Experiment gives HfPt (Cmcm) a formation enthalpy of -226 kJ/mol (experimental value quoted from Gachon et al.). According to DFT (PBE), B33 HfPt (Cmcm) has an E_form of -1.1 eV per atom.

At the DD-RSH-CAM with spin-orbit coupling level, Tl2BiP2S7 (C2/c, No. 15) (on the r2SCAN+rVV10 structure) shows a calculated band-gap energy of 2.6 eV.

Experimentally, Mg(OH)2 (P-3m1) has a formation enthalpy of -924.7 kJ/mol (trigonal, 298 K). At the PBE0 level, brucite magnesium hydroxide (P-3m1, No. 164) shows an E_form of -1.8 eV per atom.

Experimentally, Li2IrO3 (C2/m) has an ordered moment of 0.4 μB (for Ir, 5.9 K, neutron powder diffraction). At the r²SCANh level, α-lithium iridate shows an Ir spin moment of 0.00 μB.